Benchmark for rankinite (Ca3Si2O7)

Volume: expt.: 13.51 Å³/atom (diffraction) | calculated: r2SCAN+rVV10 13.23 Å³/atom; DFT (r2SCAN) 13.38 Å³/atom